Simulation summary

compound & symmetry & case & experimental value & theory & remark & result \\
\hline
InAl$_{2}$Ga$_{3}$N$_{3}$P$_{3}$ & P31m & - & - & PET-MAD-S 1.6 (machine-learned potential) & - & shear modulus (Hill average) 63.13 GPa; Young's modulus (Hill average) 160.3 GPa; elastic constant C11 202.5 GPa; elastic constant C12 69.84 GPa; elastic constant C13 63.89 GPa; elastic constant C33 244.9 GPa \\
AgPt & P$\bar{6}$m2 & - & - & LDA (VWN) & - & density of states within about 0.2 eV of the Fermi level 0.391 states/eV per atom; mean Fermi velocity 8.697 10⁵ m/s \\
ZrHf$_{3}$S$_{6}$Se$_{2}$ & Cm & - & - & MACE-MPA-0+D3(BJ) (machine-learned potential) & - & bulk modulus 39 GPa \\
PbSn$_{2}$Si & R3m & - & - & GGA-PBE & - & lowest optical phonon at the zone centre (negative if imaginary) 35.32 cm⁻¹ \\
Zr$_{2}$HfO$_{6}$ & Immm & - & - & LDA & - & volume 10.5 Å³/atom \\
Mg$_{2}$SSe & R$\bar{3}$m & -1.2% biaxial strain in the (11-20) plane & - & PBEsol+D3(BJ) & - & hole mass (harmonic mean over directions) 0.396 m_e; energy relative to the unstrained cell 2.595 meV/atom; mean in-plane stress, positive in tension -1.995 GPa \\
HfTiO4 & Pmmm & +1.5% uniaxial strain along [010] & - & r²SCAN & - & volume 11.6 Å³/atom \\
SnTeO$_{4}$ & Cmmm & at 15 GPa & - & GW (G₀W₀@PBE) & - & computed band gap 1.23 eV \\
PbZn$_{2}$GeO$_{6}$ & R3 & - & - & GGA-PBE & doubtful: the gap is so narrow that the bands may be inverted & mean electron mass 0.14 m_e \\
SnSi$_{3}$C$_{2}$Ge$_{2}$ & Pmm2 & - & - & MACE-MPA-0 (machine-learned potential) & doubtful: it relaxed to a cell whose proportions differ from the given one's by over 8% & volume 16.6 Å³/atom \\
Ru2Ni2CuAl5 & P2/m & - & - & PET-OMat-S (machine-learned potential) & - & bulk modulus 163 GPa \\
rock-salt PbTe & Fm-3m & +1% uniaxial strain along [001] & unstrained PbTe (Fm-3m): volume = 33.90 Å³/atom (diffraction) & GGA-PBE & - & volume 35.6 Å³/atom \\
AuAg2Cu2In7 & P2 & at 4 GPa & - & r²SCAN & - & lattice constant a 5.259 Å; lattice constant b 9.465 Å; lattice constant c 5.353 Å; density 9.509 g/cm³; mean distance to the nearest neighbour 2.753 Å; shortest distance from Au to its first shell of neighbours 2.790 Å \\
SiSn & Imm2 & +2.4% biaxial strain in the (001) plane, other dimensions held & - & MACE-MPA-0 (machine-learned potential) & - & energy relative to the unstrained cell 11.39 meV/atom; mean in-plane stress, positive in tension 2.593 GPa \\
Sc2InGaO6 & R3 & -1.5% biaxial strain in the (0001) plane & - & GLLB-SC & doubtful & hole mass (harmonic mean over directions) 2.530 m_e \\
Hf2Ti2CN3 & R-3m & +4.5% uniaxial strain along [0001] & - & GGA-PBE & - & lattice constant a 3.118 Å; lattice constant c 31.81 Å; density 9.425 g/cm³; mean distance to the nearest neighbour 2.219 Å; shortest distance from Ti to its first shell of neighbours 2.169 Å; longest distance from Ti to its first shell of neighbours 2.221 Å \\
W3Mo5 & Cmm2 & - & - & r²SCAN & - & density of states within about 0.2 eV of the Fermi level 0.534 states/eV per atom \\
InBP$_{2}$ & P$\bar{4}$m2 & - & - & GGA-PBEsol & - & density of states within about 0.2 eV of the Fermi level 0.083 states/eV per atom; shear modulus (Hill average) 47.26 GPa; Young's modulus (Hill average) 122.5 GPa; elastic constant C11 159.4 GPa; elastic constant C12 61.92 GPa; elastic constant C13 68.65 GPa \\
K$_{2}$ClBr & R$\bar{3}$m & - & - & GGA-PBEsol & - & lowest optical phonon at the zone centre (negative if imaginary) 84.94 cm⁻¹; mean electronic relative permittivity 2.508; long-wavelength refractive index (mean over directions) 1.584; birefringence (extraordinary less ordinary index) -0.003 \\
GaTe & - & freestanding sheet, on the lattice of GaSe & - & revTPSS & - & electron affinity 3.58 eV \\
β-FeB & Pnma & - & saturation moment per atom = 0.56 μB (FeB type, bulk magnetic measurements) & LDA & - & net moment 0.57 μB/atom \\
SnZrBa$_{2}$O$_{6}$ & P4/mmm & +3% uniaxial strain along [001] & - & WC & - & mean electron mass 0.30 m_e \\
SnAuCe & P6$_{3}$mc & - & - & RPBE & - & net moment 0.33 μB/atom \\
ZrO$_{2}$ & Pca2$_{1}$ & +2% biaxial strain in the (001) plane & unstrained ZrO2 (phase not stated): band gap = 5.83 eV & vdW-DF-cx & - & computed band gap 3.87 eV \\
KScTi2O6 & Amm2 & on the lattice of KScSn2O6 & - & LDA & - & computed smallest direct gap 2.895 eV \\
TiGeO$_{4}$ & Pmmm & -1% uniaxial strain along [100] & - & HSE & - & computed band gap 3.03 eV \\
cubic TiSrO$_{3}$ & - & -2.4% biaxial strain in the (110) plane & - & GGA-PBE & - & energy relative to the unstrained cell 16.99 meV/atom; mean in-plane stress, positive in tension -9.384 GPa \\
Sn$_{2}$AlGaMn$_{2}$ & P4mm & no spin & - & GGA-PBEsol & - & computed band gap 0.00 eV \\
FeLaO$_{3}$ & Pm$\bar{3}$m & at 6 GPa & FeLaO3 (Pnma) at ambient pressure: volume = 12.14 Å³/atom (275 K, diffraction) & GGA-PBEsol & - & volume 10.7 Å³/atom \\
MgCAg$_{3}$ & Pm$\bar{3}$m & - & - & GGA-PBEsol & - & volume 15.7 Å³/atom \\
WMoS$_{4}$ & P$\bar{3}$m1 & - & WMoS4 (alloy, P63/mmc): band gap = 1.4 eV (photoluminescence at ambient conditions) & PBE+D3(BJ) & - & computed band gap 0.77 eV \\
Mo$_{2}$W$_{2}$S$_{7}$Se & - & freestanding sheet & - & GGA-PBEsol & - & computed smallest direct gap 1.657 eV \\